With PBEsol+DMFT at 600 K with a fixed double counting, paramagnetic, we obtain for orthorhombic La2Pd3Cu2 (Cmcm) a DMFT bandgap Eg in the PM phase of 0.0 eV, a DMFT quasiparticle mass enhancement m*/mb of 1.01, a DMFT Sommerfeld coefficient Cel/T per formula unit of 6.3 mJ/(mol K²), a largest instantaneous local magnetic moment along one axis from DMFT of 0.68 Bohr magnetons and a max. long-lived local moment mz (DMFT, PM phase) of 0.02 Bohr magnetons. With r²SCAN, we obtain for orthorhombic Ag2MgO2 (Aem2) an atomic volume of 13.7 Å³ per atom. With r²SCAN, we obtain for hexagonal Gd2MgO4 (P6_3/mmc) a D_calc of 7.04 g/cm3, an E_compound − E_competing phases of 94 meV atom⁻¹ and an E_coh per atom of 6.43 eV atom⁻¹. With r²SCAN+U, we obtain for infinite-layer SrCuO2 (P4/mmm) a bulk modulus K of 123 GPa. With r²SCAN+rVV10, we obtain for orthorhombic CuPtSe2 (Immm) (remark: the magnetic order is undecided) a largest atomic magnetic moment of 0.05 Bohr magnetons, a magnetisation μ0M of 0.02 T, a magnitude of the spin polarization at the Fermi level of 15 % and an energetic preference for ferromagnetism over the lowest-lying alternative ordering of 0.0 meV per magnetic atom. With r²SCAN+U, we obtain for Cu2O(SeO3) (P41) a ΔHf of -0.81 eV atom⁻¹. With r²SCAN, we obtain for Hf2Mn3Al (R-3m) a bulk modulus K of 97 GPa. With r²SCAN+DMFT at 600 K with a fixed double counting, paramagnetic, we obtain for orthorhombic Hf2Mn4AuGa2C3 (Cmcm) (double counting: fixed, bands: r2scan, kelvin: 600) a DMFT bandgap Eg in the PM phase of 0.0 eV, a max. long-lived local moment mz (DMFT, PM phase) of 0.73 Bohr magnetons and a largest instantaneous local magnetic moment along one axis from DMFT of 2.10 Bohr magnetons. Calculations on Cu2MoO5 (I41/a) with r²SCAN yield a calculated smallest direct band-gap energy Eg,dir of 1.11 eV. Calculations on tetragonal SrMn2Ge (I4/mmm) with r²SCAN yield an atomic volume of 21.9 Å³ per atom. Calculations on Ag2WO4 (Pnnm) with HSE06 yield a calculated band gap of 3.33 eV. When Ag2WO4 (Fd-3m) is measured, the band gap is 3.21 eV (powder, diffuse reflectance). With r²SCAN, we obtain for hexagonal WCuSi2 (P6_3/mmc) a net magnetization of 0.00 μB/atom.